DFT results

Ga2Al3N5 (Imm2), Ge substituting for Ga, 1 in 10 by PBEsol -> calculated largest spacing between adjacent energy levels near the Fermi level 2.922 eV, calculated E_LUMO − E_HOMO 0.000 eV [lab value: Al0.6Ga0.4N (alloy, wurtzite, P63mc): band gap 4.72 eV (film, 295 K, optical transmission)]
La6CN2 (P-1, No. 2), (110) surface plane, 9.3 Å film by HSE06 -> calculated energy gap 0.00 eV
MnCr2TeO8 (Cmmm, No. 65), neutral Vac_O (next to 2 Cr and 1 Te), 24-atom cell by r²SCAN (remark: not the ground state) -> electronic DOS in a window of about ±0.4 eV centered on the Fermi energy 0.160 states/eV per atom, net spin magnetisation per cell 18 Bohr magnetons, maximum spin magnetic moment on a single atom 2.785 Bohr magnetons
Mn2Pt5Zn (Pbam, No. 55), (100) surface plane, 10.9 Å film by HSE06 -> E_vac − E_F 4.53 eV